Formula	Space group	System	Theory	Remark	Result	experiment
Al5W	P6322	-	DFT (r2SCAN)	not checked against measurements	electron-phonon coupling constant λ 0.169; transport electron-phonon coupling constant λ_tr (along a) 0.164; transport electron-phonon coupling constant λ_tr (along c) 0.183; logarithmic average phonon energy ω_log 25.7 meV	-
CuS2	Pnnm	-	RPBE	not checked against measurements	electron-phonon coupling constant λ 0.493; transport electron-phonon coupling constant λ_tr (along a) 0.587; transport electron-phonon coupling constant λ_tr (along b) 0.535; transport electron-phonon coupling constant λ_tr (along c) 0.577; logarithmic average phonon energy ω_log 14.0 meV	CuS2 (Pa-3): electron–phonon coupling constant = 0.47 (by McMillan's formula, from Tc and the Debye temperature)
α-Pt2Si	-	-	RPBE	not checked against measurements	electron-phonon coupling constant λ 0.261; transport electron-phonon coupling constant λ_tr (along a) 0.172; transport electron-phonon coupling constant λ_tr (along c) 0.356; logarithmic average phonon energy ω_log 11.4 meV	-
B2 AuMg	-	-	DFT (PBEsol)	not checked against measurements	electron-phonon coupling constant λ 0.370; transport electron-phonon coupling constant λ_tr 0.406; logarithmic average phonon energy ω_log 7.96 meV	-
C15 ZrMo2	Fd-3m	-	DFT (PBEsol)	not checked against measurements	electron-phonon coupling constant λ 0.290; transport electron-phonon coupling constant λ_tr 0.296; logarithmic average phonon energy ω_log 18.7 meV	-
D022 Al3Hf	-	TiAl3 prototype, Pearson symbol tI8	DFT (PBEsol)	not checked against measurements	electron-phonon coupling constant λ 0.205; transport electron-phonon coupling constant λ_tr (along a) 0.219; transport electron-phonon coupling constant λ_tr (along c) 0.201; logarithmic average phonon energy ω_log 23.2 meV	-
fluorite-type Al2Pt	Fm-3m	-	DFT (PBEsol)	not checked against measurements	electron-phonon coupling constant λ 0.401; transport electron-phonon coupling constant λ_tr 0.385; logarithmic average phonon energy ω_log 15.7 meV	-
CrB-type AlHf	-	-	RPBE	not checked against measurements	electron-phonon coupling constant λ 0.455; transport electron-phonon coupling constant λ_tr (along a) 0.591; transport electron-phonon coupling constant λ_tr (along b) 0.484; transport electron-phonon coupling constant λ_tr (along c) 0.477; logarithmic average phonon energy ω_log 12.4 meV	-
A15 AlMo3	Pm-3n	-	r2SCAN+SOC	not checked against measurements	electron-phonon coupling constant λ 0.333; transport electron-phonon coupling constant λ_tr 0.343; logarithmic average phonon energy ω_log 24.6 meV	-
Ni4SiY	Cmmm	cell chosen so that a < b	DFT (r2SCAN)	not checked against measurements	electron-phonon coupling constant λ 0.267; transport electron-phonon coupling constant λ_tr (along a) 0.265; transport electron-phonon coupling constant λ_tr (along b) 0.279; transport electron-phonon coupling constant λ_tr (along c) 0.258; logarithmic average phonon energy ω_log 20.8 meV	-
rock-salt CTa	-	-	RPBE	not checked against measurements; the phonons aren't converged	electron-phonon coupling constant λ 0.868; transport electron-phonon coupling constant λ_tr 1.18; logarithmic average phonon energy ω_log 19.7 meV	electron–phonon coupling constant = 0.62
GeSc	Cmcm	-	DFT (PBEsol)	not checked against measurements	electron-phonon coupling constant λ 0.244; transport electron-phonon coupling constant λ_tr (along a) 0.260; transport electron-phonon coupling constant λ_tr (along b) 0.247; transport electron-phonon coupling constant λ_tr (along c) 0.285; logarithmic average phonon energy ω_log 20.1 meV	-
half-Heusler MgNiSb	F-43m	-	DFT (r2SCAN)	not checked against measurements	electron-phonon coupling constant λ 0.278; transport electron-phonon coupling constant λ_tr 0.266; logarithmic average phonon energy ω_log 17.4 meV	-
L12 AuCu3	Pm-3m	-	DFT (PBEsol)	not checked against measurements	electron-phonon coupling constant λ 0.139; transport electron-phonon coupling constant λ_tr 0.147; logarithmic average phonon energy ω_log 14.0 meV	electron–phonon coupling constant = 0.13 (ordered, 4.2 K, ordered (annealed) alloy, point-contact lambda derived from spectra, point-contact spectroscopy)
Nb3Be2	P4/mbm	-	DFT (PBEsol)	not checked against measurements	electron-phonon coupling constant λ 0.723; transport electron-phonon coupling constant λ_tr (along a) 0.736; transport electron-phonon coupling constant λ_tr (along c) 0.749; logarithmic average phonon energy ω_log 19.1 meV	-
LiIr	P-6m2	-	r2SCAN+SOC	not checked against measurements	electron-phonon coupling constant λ 0.373; transport electron-phonon coupling constant λ_tr (along a) 0.561; transport electron-phonon coupling constant λ_tr (along c) 0.455; logarithmic average phonon energy ω_log 13.9 meV	-
C40 VSi2	P6222	-	RPBE	not checked against measurements	electron-phonon coupling constant λ 0.374; transport electron-phonon coupling constant λ_tr (along a) 0.374; transport electron-phonon coupling constant λ_tr (along c) 0.392; logarithmic average phonon energy ω_log 31.6 meV	-
CaP2Pd2	I4/mmm	-	DFT (r2SCAN)	not checked against measurements	electron-phonon coupling constant λ 0.478; transport electron-phonon coupling constant λ_tr (along a) 0.613; transport electron-phonon coupling constant λ_tr (along c) 0.407; logarithmic average phonon energy ω_log 14.5 meV	electron–phonon coupling constant = 0.46 (single crystal, by McMillan's formula)
Ge2LuNi2	I4/mmm	-	r2SCAN+SOC	not checked against measurements	electron-phonon coupling constant λ 0.483; transport electron-phonon coupling constant λ_tr (along a) 0.576; transport electron-phonon coupling constant λ_tr (along c) 0.492; logarithmic average phonon energy ω_log 12.2 meV	-
PPd5Zn	P4/mmm	-	RPBE	not checked against measurements	electron-phonon coupling constant λ 0.224; transport electron-phonon coupling constant λ_tr (along a) 0.230; transport electron-phonon coupling constant λ_tr (along c) 0.239; logarithmic average phonon energy ω_log 12.3 meV	-
Cu2Si2Y	I4/mmm	-	DFT (PBEsol)	not checked against measurements	electron-phonon coupling constant λ 0.211; transport electron-phonon coupling constant λ_tr (along a) 0.224; transport electron-phonon coupling constant λ_tr (along c) 0.218; logarithmic average phonon energy ω_log 22.1 meV	-
Ru	-	-	DFT (PBEsol)	not checked against measurements	electron-phonon coupling constant λ 0.439; transport electron-phonon coupling constant λ_tr (along a) 0.464; transport electron-phonon coupling constant λ_tr (along c) 0.439; logarithmic average phonon energy ω_log 24.3 meV	electron–phonon coupling constant = 0.47 (hcp)
Al3Ni	Pnma	-	DFT (PBEsol)	not checked against measurements	electron-phonon coupling constant λ 0.306; transport electron-phonon coupling constant λ_tr (along a) 0.286; transport electron-phonon coupling constant λ_tr (along b) 0.310; transport electron-phonon coupling constant λ_tr (along c) 0.297; logarithmic average phonon energy ω_log 23.7 meV	-
Cu	-	-	RPBE	not checked against measurements	electron-phonon coupling constant λ 0.131; transport electron-phonon coupling constant λ_tr 0.129; logarithmic average phonon energy ω_log 17.4 meV	electron–phonon coupling constant = 0.13 (average over Fermi surface)